In the lab, unstrained As2 Ir1 (P21/c) shows an optical gap of 1.0 eV (298 K, approximate).
Q: What does HSEsol give for As2 Ir1 (P21/c) (at the lattice parameters of CoAs2)?
A: The computed band gap Eg is 1.56 eV.

Task: estimate the DFT (PBEsol) result for La1 Ni1 Pd1 Zn1 (R3m) (remark: without LO-TO splitting).
Answer: highest optical phonon frequency at Γ 228 1/cm

Task: estimate the BEEF-vdW result for Se2 V1 (P63mc).
Answer: net spin moment 0.27 μB/atom

Task: estimate the DFT (PBEsol) result for F6 K1 La1 Pb1 (P3).
Answer: V/N 15.3 A^3/atom

Q: What does DFT (PBEsol) give for In1 O6 Sb1 Sr2 (C2/m)?
A: The Hill-averaged shear modulus GH is 58.95 GPa, the E_VRH is 155.9 GPa, the Hill-averaged Poisson ratio is 0.323, the vL (polycrystal) is 5.982 km s⁻¹ and the polycrystalline transverse sound velocity is 3.061 km s⁻¹.

Q: What does r2SCAN+D3(BJ) give for Br3 Te1 (Cm) (pressurized to 1 GPa)?
A: The computed lowest direct band-gap energy E_dir is 2.346 eV.

Task: estimate the DFT (PBEsol) result for ilmenite-type NaNbO3 (remark: without LO-TO splitting).
Answer: highest optical phonon frequency at Γ 778 1/cm

Task: estimate the PET-OMat-S (machine-learned potential) result for B1 AlP.
Answer: V/N 16.2 A^3/atom

In the lab, C1 Ta1 (Fm-3m) shows a volume of 11.04 Å³/atom (diffraction).
Task: estimate the r2SCAN meta-GGA result for C1 Ta1 (P-62m).
Answer: V/N 12.1 A^3/atom

In experiments on Ni0.75Au0.25 (alloy, Fm-3m), the saturation moment per atom is 0.32 μB (quenched solid solution, from saturation magnetisation extrapolated to 0 K).
Task: estimate the HISS result for L12 AuNi3.
Answer: net spin moment 0.64 μB/atom

Task: estimate the DFT (PBEsol) result for Pd1 Pt2 Y1 (P4/mmm).
Answer: density of states within about 0.2 eV of the Fermi energy 0.744 states/eV per atom, average Fermi velocity 3.740 10⁵ m/s, Hill-averaged shear modulus GH 77.49 GPa, E_VRH 203.2 GPa, elastic tensor component C11 252.7 GPa and elastic tensor component C12 144.9 GPa

Task: estimate the DFT (PBEsol) result for Ag1 Ga1 Hg2 S3 Se1 (Cm).
Answer: V/N 23.9 A^3/atom